Calculated properties

Rb2KAsF6 (Fm-3m), +1.5% shear strain between [001] and [110]; r2SCAN meta-GGA; mean nearest-neighbour (NN) spacing 2.317 angstrom; d_min(F–first shell) 2.047 angstrom; distance from fluorine to the furthest atom in its first coordination sphere 2.047 angstrom
rhombohedral Hf3V2CN4 (R-3m); DFT-LDA; volume 10.1 Å^3/atom
GeS (R3m); RPBE (remark: doubtful: it relaxed to a cell whose proportions differ from the given one's by over 8%); calculated direct gap Eg,dir 0.790 eV [observed: GeS (Pnma): smallest direct gap 1.6 eV (single crystal, room-temperature absorption)]
hexagonal InP (P63/mmc); SevenNet-l3i5 (machine-learned potential); volume 21.7 Å^3/atom [observed: InP (F-43m): volume 25.03 Å³/atom (diffraction)]